Cr3Li2TeO8 (R-3m), +2.25% biaxial strain parallel to (10-10), zero out-of-plane strain by DFT-PBEsol → computed band gap Eg 0.00 eV
thortveitite-type Mg2As2O7 by HSE06@PBE → computed band gap Eg 5.41 eV
TiO2 (P42/nmc) by DFT-PBE → computed band gap Eg 2.53 eV; vs measured: TiO2 (TiO2(B)): band gap = 3.0 eV (n-type)
sulvanite-type TaCu3S4 (P-43m) by GLLB-SC → computed band gap Eg 3.19 eV; vs measured: band gap = 2.75 eV (sulvanite)
Cu3Rb2S4 (Fmmm) by DFT-PBEsol → computed band gap Eg 0.00 eV
HgZn3S3Se (Pm), cell parameters taken from Cd3HgS3Se by DFT-PBEsol → computed band gap Eg 0.20 eV
WY6O12 (R-3) by HSE06@PBE → computed band gap Eg 4.93 eV
zincblende SnGe by MS2 → computed band gap Eg 0.00 eV
ZrTe2 (Pa-3) by rVV10 → computed band gap Eg 0.00 eV
InAlO3 (R3c) by DFT-HSE06 → computed band gap Eg 4.08 eV
TiSO5 (Pnma), at a pressure of 1.5 GPa by PBEsol0 → computed band gap Eg 4.43 eV
FeYS3 (Pm-3m), cell parameters taken from LaFeS3 by DFT-r2SCAN → computed band gap Eg 0.00 eV
VHfSiGe (Pmm2) by revPBE → computed band gap Eg 0.00 eV
Cd2BaP2 (P-3m1) by DFT-HSE06 → computed band gap Eg 1.51 eV; vs measured: band gap = 1.46 eV (powder, photoluminescence)
Sn4VS9Se (P3m1) by PBE+D3(BJ) → computed band gap Eg 0.00 eV
Sc5N4P (R-3m) by DFT-PBE → computed band gap Eg 0.00 eV